DFT results

[r2SCAN] Ag3KSe2 (No. 164): mean atomic volume = 29.8 Å³/atom; vs measured: Ag3KSe2 (C2/m): volume 23.98 Å³/atom (diffraction)
[rVV10] AsCa2PS6 (No. 146): mean atomic volume = 24.5 Å³/atom
[r2SCAN+SOC] N5Nb3 (No. 63): mean atomic volume = 12.8 Å³/atom
[r2SCAN+D3(BJ)] Hf2TiS5Se (Cm), +3% uniaxial strain along [100]: mean atomic volume = 22.2 Å³/atom
[rVV10] HfVS4 (P2/m): mean atomic volume = 20.3 Å³/atom
[r2SCAN+SOC] LaRh (No. 11): mean atomic volume = 23.6 Å³/atom
[HSE06] NaCl-type aluminium antimonide: mean atomic volume = 23.2 Å³/atom; vs measured: AlSb (F-43m): volume 28.86 Å³/atom (diffraction)
[PBEsol] CuN2S2Sc3 (No. 115): mean atomic volume = 16.4 Å³/atom